Computed values

Co3Ag2Cu (P3m1) (ε_biax = -1.6% in the (0001) plane) was studied in DFT-PBE, where its volume equals 13.2 Å³/atom.

As measured, LiZn (Fd-3m) has a volume of 15.14 Å³/atom (diffraction). Within DFT-r2SCAN, NaTl-type LiZn (Fd-3m) is found to have a volume of 14.2 Å³/atom.

Within MACE-MPA-0 (machine-learned potential), ordered ZnSn0.5Ge0.5O3 (R3) (ε_biax = +1.6% in the (0001) plane) is found to have a volume of 11.0 Å³/atom.

Within rigid-ion Morse (force field), Sn3GeO8 (Immm) (+1.5% uniaxial strain along [010]) is found to have a volume of 11.4 Å³/atom.

Within PET-OMAD-S (machine-learned potential), VWN2 (R-3m) (P = 10 GPa) (remark: doubtful: it relaxed to a cell whose proportions differ from the given one's by over 8%) is found to have a volume of 9.0 Å³/atom.

Within DFT-r2SCAN, ordered Hf0.5Ti0.5O2 (Pmmm) (ε_biax = +2% in the (001) plane) is found to have a volume of 11.9 Å³/atom.

Within SevenNet-0 (machine-learned potential), Sn2ZrGeO8 (Pmm2) is found to have a volume of 11.5 Å³/atom.

Within DFT-r2SCAN, InAl2P3 (I-4m2) is found to have a volume of 22.1 Å³/atom.

Within PBE+U, Ni2Se3O8 (C2/c) is found to have a volume of 14.5 Å³/atom.

Within EAM (force field), Pt2Al3 (P-3m1) is found to have a volume of 16.4 Å³/atom.

Y2Sc2InN5 (I4mm) (ε_biax = -2% in the (001) plane) was studied in DFT-PBE, where its volume equals 13.1 Å³/atom.

Within DFT-PBEsol, TiHf2NbO8 (Pmmm) is found to have a volume of 11.7 Å³/atom.

Pt3Cd3Sn2 (Pm) (+1% uniaxial strain along [001]) was studied in PET-OMAD-S (machine-learned potential), where its volume equals 19.0 Å³/atom.

ordered CdS0.5Te0.5 (P3m1) (ε_biax = +1.5% in the (0001) plane) was studied in PBE+D4, where its volume equals 30.2 Å³/atom.

Within MACE-MPA-0 (machine-learned potential), PbTi2SnSe6 (P4/mmm) is found to have a volume of 24.4 Å³/atom.

Within MACE-MPA-0 (machine-learned potential), ordered Ga0.5Al0.5Sb0.5As0.5 (R3m) is found to have a volume of 26.4 Å³/atom.

NaP2BiSe6 (P2_1) was studied in DFT-PBE, where its volume equals 26.9 Å³/atom.

In experiments on PbCl2 (Pnma), the volume is 25.91 Å³/atom (diffraction). Within PET-OMat-S (machine-learned potential), cotunnite (PbCl2) (Pnma) is found to have a volume of 28.2 Å³/atom.

As measured, AuZn (Pm-3m) has a volume of 15.58 Å³/atom (diffraction). AuZn (Fd-3m) was studied in PET-OMat-S (machine-learned potential), where its volume equals 16.5 Å³/atom.

KMo2S6 (Fd-3m) was studied in DFT-PBE, where its volume equals 27.8 Å³/atom.

Ba3HfTi2O9 (P4mm) (-3% axial strain in the [001] direction) was studied in DFT-PBE, where its volume equals 13.5 Å³/atom.

LiCaSb (P4/nmm) (ε_biax = +2% in the (001) plane) was studied in WC, where its volume equals 25.0 Å³/atom.

Within revPBE, CoSi (Fm-3m) is found to have a volume of 13.0 Å³/atom.

ScIn2N3 (Cmc2_1) (-0.5% axial strain in the [001] direction) was studied in DFT-PBE, where its volume equals 15.4 Å³/atom.

Measurements on LiAg2Sn (Fm-3m) find a volume of 17.90 Å³/atom (293 K, diffraction). Within DFT-r2SCAN, Heusler LiAg2Sn is found to have a volume of 18.1 Å³/atom.

ordered W0.25Mo0.75SSe (P3m1) (ε_biax = -1.2% in the (0001) plane) was studied in PBE+D3(BJ), where its volume equals 18.1 Å³/atom.

Within PET-OMAD-S (machine-learned potential), ordered Hg0.5Zn0.5S0.5Se0.5 (R3m) (-3.6% axial strain in the [0001] direction) is found to have a volume of 23.4 Å³/atom.

In experiments on unstrained BiTe (P-3m1), the volume is 33.89 Å³/atom (diffraction). BiTe (P-3m1) (ε_biax = -0.5% in the (0001) plane) was studied in GFN1-xTB (tight binding), where its volume equals 30.8 Å³/atom.

In the lab, unstrained PbNb2O6 (R3m) shows a volume of 13.62 Å³/atom (diffraction). Within DFT-r2SCAN, PbNb2O6 (R3) (-1% biaxial strain in the (0001) plane) (remark: doubtful) is found to have a volume of 13.7 Å³/atom.

Na2LiScF6 (Fm-3m) was studied in PET-OMAD-S (machine-learned potential), where its volume equals 12.4 Å³/atom.

Within DFT-PBEsol, CsCl-type CaPd is found to have a volume of 20.9 Å³/atom.

Within PET-MAD-S 1.6 (machine-learned potential), orthorhombic Ni2Ge (ε_biax = -0.5% in the (100) plane) is found to have a volume of 11.5 Å³/atom.